DFT results

Task: estimate the DFT-r2SCAN result for Ca3CoO (Pm-3m).
Answer: density 3.001 g/cm³, mean distance to the nearest neighbour 2.578 Å, lattice constant a 4.762 Å and mean distance from the Co site to its 12 nearest neighbours 3.367 Å

Q: What does DFT-r2SCAN give for CuAu-I-type MnNi?
A: The net magnetic moment is 0.00 μB per atom.

Q: What does PBEsol+SOC give for the Fe-Sn compound Fe3Sn (P63/mmc)?
A: The density of states within about 0.2 eV of the Fermi level is 0.657 states/eV per atom, the largest spin moment on one atom is 2.209 μB and the largest orbital moment on one atom, in size is 0.058 μB.
When it is measured, the ordered moment is 2.27 μB (single crystal, for Fe, 2 K, SQUID saturation magnetisation per Fe).

Q: What does PBE0 give for RbKMgSnTe4 (I222)?
A: The calculated band gap is 2.47 eV.